Computed values

| Crystal | Space group | System | Functional | Remark | Result | experimental value |
|---|---|---|---|---|---|---|
| CdH2O4Si | Pm | - | DFT-PBEsol | - | ΔEf -1.68 eV atom⁻¹ | - |
| CO8Si2Sn | Imm2 | - | DFT-r2SCAN | - | volumetric mass density 4.388 g/cm^3; mean nearest-neighbor separation 1.568 Å; unit cell dimension a 5.759 Å; lattice parameter b 6.133 Å; c-axis lattice parameter 6.747 Å; average distance from the C site to its 6 nearest neighbors 2.032 Å | - |
| Pb2SSe | R-3m | - | DFT-PBE | doubtful | electron band mass 0.14 mₑ | - |
| In6Se7 | P21/m | +2% uniaxial strain along [100] | DFT-r2SCAN | - | volume per atom 26.6 Å³ per atom | unstrained In6Se7 (P21): volume 25.55 Å³/atom (diffraction) |
| wurtzite lithium chloride | - | ε_biax = -0.8% in the (0001) plane | SCAN | - | elastic strain energy 0.390 meV atom⁻¹; avg. in-plane stress (+ = tension) -0.347 GPa | - |
| theta-aluminum oxide | C2/m | - | PBE0 | - | calculated minimum direct band gap 7.305 eV | Al2O3 (α (corundum), R-3c): band gap 9.0 eV (approximate value) |
| tin triphosphide | R-3m | - | DFT-PBEsol | - | average DOS within approximately ±0.2 eV of the Fermi level 0.236 states/eV per atom | - |
| CsORb | F-43m | ε_biax = -1% in the (001) plane | DFT-PBE | doubtful | hole effective mass (harmonic mean over directions) 2.314 mₑ | - |
| KLiO6Ta2 | R3 | uniaxially strained by +3% along [0001] | DFT-PBE | doubtful | hole effective mass (harmonic mean over directions) 2.335 mₑ | - |
| GaBNAs | P-6m2 | at 0.5 GPa | r²SCAN+D3(BJ) | - | unit cell dimension a 3.264 Å; c-axis lattice parameter 7.398 Å; volumetric mass density 4.123 g/cm^3; mean nearest-neighbor separation 1.884 Å | - |
| ordered Si1.25Ge1.75P4 | P1 | - | revPBE | - | hole effective mass (harmonic mean over directions) 0.742 mₑ | - |
| Se4Tl3V | I-43m | -4.5% biaxial strain in (001), no Poisson relaxation | PET-MAD-S 1.6 (machine-learned potential) | - | elastic strain energy 24.71 meV atom⁻¹; avg. in-plane stress (+ = tension) -3.197 GPa | - |
| caesium cadmium chloride | R3m | at the lattice parameters of CsGeCl3 | PET-OMat-S (machine-learned potential) | - | G_VRH 9.07 GPa; polycrystalline Young's modulus (Hill) 22.64 GPa; single-crystal elastic constant C11 28.31 GPa; single-crystal elastic constant C12 8.83 GPa; single-crystal elastic constant C13 8.49 GPa; single-crystal elastic constant C33 26.47 GPa | - |
| Co2FeNi | P4/mmm | - | EAM (force field) | - | G_VRH 57.13 GPa; polycrystalline Young's modulus (Hill) 153.3 GPa; single-crystal elastic constant C11 192.0 GPa; single-crystal elastic constant C12 144.8 GPa; single-crystal elastic constant C13 146.7 GPa; single-crystal elastic constant C33 190.1 GPa | - |
| GeMg2O6Ti | P4/mmm | - | MACE-MPA-0 (machine-learned potential) | - | volume per atom 10.8 Å³ per atom | - |
| ordered Ta0.5Nb0.5C | R-3m | +3.6% biaxial strain in (0001), no Poisson relaxation | PET-OMAD-S (machine-learned potential) | - | elastic strain energy 53.60 meV atom⁻¹; avg. in-plane stress (+ = tension) 20.43 GPa | - |
| Pd2Pt2SeSTe2 | P3m1 | on the lattice of Pd2Ni2SeSTe2 | revTPSS | - | average DOS within approximately ±0.2 eV of the Fermi level 0.482 states/eV per atom | - |
| rhombohedral LaAlO3 | R-3c | - | DFT (LDA) | - | ΔEf -3.73 eV atom⁻¹ | formation enthalpy -1801.6 kJ/mol (perovskite, 298 K) |
| CdO2Sn | P4/nmm | under an applied pressure of 0.5 GPa | r²SCAN+D3(BJ) | - | hole effective mass (harmonic mean over directions) 0.626 mₑ | - |
| Ca2O6TiZr | P4mm | - | SevenNet-l3i5 (machine-learned potential) | doubtful: it relaxed to a cell whose proportions differ from the given one's by over 8% | volume per atom 13.9 Å³ per atom | - |
| ordered AlAs0.5Sb0.5 | P-4m2 | uniaxially strained by -2% along [110] | PBE+D3(BJ) | - | elastic strain energy 1.969 meV atom⁻¹; uniaxial tensile stress (negative in compression) -1.177 GPa | - |
| NbSe8W3 | - | nanosheet, at the lattice parameters of NbW3S8 | RPBE | - | average DOS within approximately ±0.2 eV of the Fermi level 0.422 states/eV per atom | - |
| CaO6PbTi2 | I-42m | - | TPSS | doubtful | hole effective mass (harmonic mean over directions) 1.093 mₑ | - |
| AlCu2InO4 | P-3m1 | - | DFT-HSE06 | - | calculated minimum direct band gap 3.148 eV | - |
| BaO9Si3V | Cc | - | PBE+U | - | ΔEf -3.17 eV atom⁻¹ | - |
| B2 cobalt aluminide | - | uniaxially strained by +1% along [111] | LDA (VWN) | - | average DOS within approximately ±0.2 eV of the Fermi level 0.467 states/eV per atom; Fermi velocity averaged over the Fermi surface 3.098 10⁵ m/s | - |
| AuC4IrRb4 | P-3m1 | - | MACE-MPA-0 (machine-learned potential) | - | G_VRH 15.68 GPa; polycrystalline Young's modulus (Hill) 41.12 GPa; single-crystal elastic constant C11 39.47 GPa; single-crystal elastic constant C12 18.59 GPa; single-crystal elastic constant C13 5.99 GPa; single-crystal elastic constant C33 268.4 GPa | - |
| Bi2GeTe4 | R3m | ε_biax = -1.5% in the (0001) plane | optB88-vdW | - | volume per atom 34.3 Å³ per atom | unstrained Bi2GeTe4 (R-3m): volume 29.61 Å³/atom (diffraction) |
| Be3Bi2InP | P-6m2 | - | DFT-r2SCAN | - | volumetric mass density 6.400 g/cm^3; mean nearest-neighbor separation 2.455 Å; unit cell dimension a 3.710 Å; average distance from the Bi site to its 3 nearest neighbors 2.591 Å | - |
| Co3Ni | P2/m | uniaxially strained by +1.5% along [001] | MACE-MPA-0 (machine-learned potential) | - | volume per atom 11.0 Å³ per atom | - |
| benitoite-type BaO9Si3Ti | - | +1% biaxial strain in (10-10), no Poisson relaxation | DFT-r2SCAN | - | calculated energy gap 3.62 eV | - |
| ordered Zr0.5Ti0.5O2 | I-4m2 | uniaxially strained by -0.5% along [110] | DFT-PBEsol | - | elastic strain energy 0.144 meV atom⁻¹; uniaxial tensile stress (negative in compression) -0.662 GPa | - |